Simulation summary

Task: estimate the DFT (r2SCAN) result for Hf3SiN (space group No. 63).
Answer: second-largest principal plasma energy ħω_p as a fraction of the largest 0.69, solar-weighted absorptance of a planar surface 46 %, luminous transmittance in daylight (10 nm film) 29 %, −ε_1/ε_2 at 532 nm 0.00, reflectance R at λ = 532 nm 47 % and reflectivity difference ΔR between polarisations at λ = 532 nm 6 points

Task: estimate the vdW-DF-cx result for anticotunnite Na2S.
Answer: calculated density 2.00 g cm⁻³ and E_compound − E_competing phases 23 meV atom⁻¹
In experiments on Na2S (Fm-3m), the density is 1.86 g/cm³ (printed as specific gravity).

Q: What does DFT (r2SCAN) give for Li3Pd4 (space group No. 139) (spin-orbit: if heavy)?
A: The ρ(300 K) for 8 nm × 8 nm wire (r2SCAN, SOC-corrected where applicable) is 11.3 μΩ-cm.

Q: What does DFT (r2SCAN) give for LiYMo2O8 (space group No. 82)?
A: The calculated Kane energy E_P of the lowest direct interband transition is 0.04 eV.

Task: estimate the r2SCAN+U result for Pb4BiFeTi4O15 (space group No. 35).
Answer: highest magnetic moment on any atom 3.77 μB, saturation magnetisation μ_0M_s 0.00 T and energy change from FM to the most stable non-FM ordering -19 meV per magnetic atom

Task: estimate the r2SCAN, with independent particles result for GdMnSi (space group P4/nmm).
Answer: film extinction coefficient at 193 nm 1.94, film RI at 193 nm 1.65 and thickness giving an optical density (OD) of 3 at a wavelength of 193 nm 56 nm

Task: estimate the r2SCAN, harmonic result for ordered Sc1.5Ga0.5N (space group No. 194) (element: Ga, at: M).
Answer: lowest optical phonon frequency ω_opt(Γ) in r2SCAN (< 0 if imaginary) 69 cm-1, r2SCAN wavenumber of the highest optical mode at Γ excluding the non-analytical term 563 cm-1, r2SCAN frequency of the softest cell-doubling mode (imaginary shown as negative) 33 cm-1, largest imaginary phonon frequency (r2SCAN, given as negative, 0 if none) 0 cm-1, maximum phonon wavenumber at the r2SCAN level 577 cm-1 and mean phonon wavenumber at the r²SCAN level 309 cm-1

Task: estimate the DFT (r2SCAN) result for Gd4Te7 (space group No. 115).
Answer: incompressibility 58 GPa

Task: estimate the hybrid DFT (HSE06) result for Tl2SnSb2S6 (space group No. 147).
Answer: calculated smallest direct gap 1.89 eV and calculated band gap with SOC 1.70 eV

Q: What does Boltzmann equation in r2SCAN give for ordered Ge0.125Si0.875 (space group No. 215)?
A: The relative coherence contribution to the lattice thermal conductivity at 300 K (BTE, r2SCAN) is 0.37 %, the ratio of maximum to minimum directional lattice thermal conductivity at 300 K from the Boltzmann transport equation with the r2SCAN functional is 1.00, the worst-direction phonon thermal conductivity k_ph at 300 K (Boltzmann transport, r2SCAN) is 68.64 W m⁻¹ K⁻¹, the average phonon linewidth-to-frequency ratio at 300 K from the Boltzmann transport equation with r2SCAN is 0.30 %, the mean κ_lat at T = 300 K obtained by solving the phonon Boltzmann equation with r2SCAN force constants is 68.64 W m⁻¹ K⁻¹ and the r2SCAN orientationally averaged lattice thermal conductivity κ_lat for 20 nm grains at 300 K is 9.29 W m⁻¹ K⁻¹.

Task: estimate the DFT (r2SCAN) result for ZrMo2O8 (space group No. 31).
Answer: shear modulus of elasticity 26 GPa and Young's modulus of elasticity 68 GPa

Task: estimate the DFT (r2SCAN) result for cubic Sr2Si (space group Fm-3m).
Answer: net spin moment 0.0 μ_B/atom

Q: What does DFT (r2SCAN) give for CuGaSnSe4 (space group I-4)?
A: The shear modulus of elasticity is 23 GPa and the Young's modulus of elasticity is 58 GPa.

Task: estimate the DFT (r2SCAN) result for YMg2O3 (space group Immm).
Answer: atomic volume 11 Å^3/atom

Q: What does DFT (r2SCAN) give for BaMg2S3 (space group No. 71)?
A: The calculated band gap is 2.4 eV.

Q: What does r2SCAN+rVV10 give for ordered ZnTe0.2Se0.8 (space group No. 119)?
A: The max. principal κ_L (300 K, BTE, r2SCAN) is 12.95 W m⁻¹ K⁻¹.

Q: What does DFT (r2SCAN) give for FeGa (space group No. 123)?
A: The atomic volume is 13 Å^3/atom.
When FeGa (R-3m) is measured, the volume is 13.33 Å³/atom (diffraction).

Q: What does DD-r2SCANH with spin-orbit coupling give for Hf3SiO8 (space group No. 121)?
A: The excess of the smallest direct bandgap over the fundamental bandgap at the DD-r2SCANH level is 0.25 eV.

Task: estimate the DFT (r2SCAN) result for Y4MgIr (space group No. 216).
Answer: absorption length at 30.4 nm (TDDFT) 15.5 nm, absorption length at 58.4 nm (TDDFT) 52.7 nm, TD-DFT reflectivity R at λ = 30.4 nm 1.61 %, TD-DFT reflectivity R at λ = 58.4 nm 0.20 % and ratio of the absorption depth at 30.4 nm to that at 58.4 nm 0.29

Task: estimate the DFT (r2SCAN) result for LiInGe2O6 (space group No. 15).
Answer: calculated density 4.97 g cm⁻³, E_compound − E_competing phases 10 meV atom⁻¹ and cohesive energy 4.77 eV/atom

Q: What does Boltzmann equation in r2SCAN, with S's mass set to 16 give for Y3AlS6 (space group No. 36) (temperature: 300, mass of: S, mass: 16.0)?
A: The wave-like tunneling fraction of the lattice thermal conductivity at 300 K from the Boltzmann transport equation in r2SCAN with the mass of one element altered is 5.25 %, the four-phonon scattering fraction for heat-carrying modes at 300 K from the Boltzmann transport equation with r2SCAN and an altered atomic mass for one element is 4.9 %, the mean free path above which phonons carry half of the heat at 300 K (Boltzmann transport equation, r²SCAN, altered mass for one element) is 74.4 nm, the κ_L along a at 300 K (BTE, r2SCAN, one element's mass modified) is 5.06 W m⁻¹ K⁻¹, the b-axis lattice thermal conductivity at 300 K (BTE, r2SCAN) with the atomic mass of one element changed is 3.48 W m⁻¹ K⁻¹ and the c-axis lattice thermal conductivity at 300 K from the Boltzmann transport equation in r2SCAN with the atomic mass of one element altered is 5.22 W m⁻¹ K⁻¹.

Q: What does DFT (r2SCAN) give for AuGaSn (space group No. 129)?
A: The incompressibility is 79 GPa.

Task: estimate the DFT (r2SCAN) result for MgGa2S4 (space group C2/c).
Answer: calculated density 3.29 g cm⁻³, E_compound − E_competing phases -17 meV atom⁻¹ and cohesive energy 3.83 eV/atom

Q: What does DFT (r2SCAN) give for Hf2ZrC2 (space group No. 166)?
A: The atomic volume is 15 Å^3/atom.

Task: estimate the r2SCAN+rVV10 result for La5Th3Sb8 (space group R-3m).
Answer: net spin moment 0.0 μ_B/atom

Task: estimate the hybrid DFT (HSE06) result for Ga2Al4O8(O2) (space group Pnnm).
Answer: calculated smallest direct gap 5.72 eV

Q: What does DFT (r2SCAN) give for the (11-23) surface of Mg2AlCr3S8 (space group R-3m) (remark: may be polar)?
A: The surface formation energy is 0.9 J/m².

Q: What does evGW0 from r2SCAN give for InGa2P3 (space group Imm2)?
A: The minimum direct band gap (evGW0) is 2.29 eV.

Q: What does r2SCAN+rVV10 give for AgMgGaSe3 (space group Cm)?
A: The enthalpy of formation is -0.8 eV/atom.

Q: What does DFT (r2SCAN) give for V3S (space group No. 133)?
A: The shear modulus of elasticity is 101 GPa and the Young's modulus of elasticity is 263 GPa.

Task: estimate the DFT (r2SCAN) result for Y5Zn2 (space group No. 15).
Answer: calculated density 4.88 g cm⁻³, E_compound − E_competing phases 57 meV atom⁻¹, cohesive energy 3.54 eV/atom and total DOS at the Fermi energy 0.65 per eV per atom

Task: estimate the DFT (r2SCAN) result for CaAu4Ge2 (space group No. 12).
Answer: atomic volume 21 Å^3/atom